Benchmark for Bi2Te (P-3m1)

Lattice constant c: calculated: r2SCAN+D3(BJ) 18.27 Å; DFT-LDA 17.52 Å | measured: 17.915 Å (powder XRD); 17.922 Å (295 K, synchrotron powder XRD)
Lattice constant a: calculated: DFT-LDA 4.438 Å; r2SCAN+D3(BJ) 4.465 Å | measured: 4.465 Å (powder XRD); 4.469 Å (295 K, synchrotron powder XRD); 4.468 Å (powder XRD)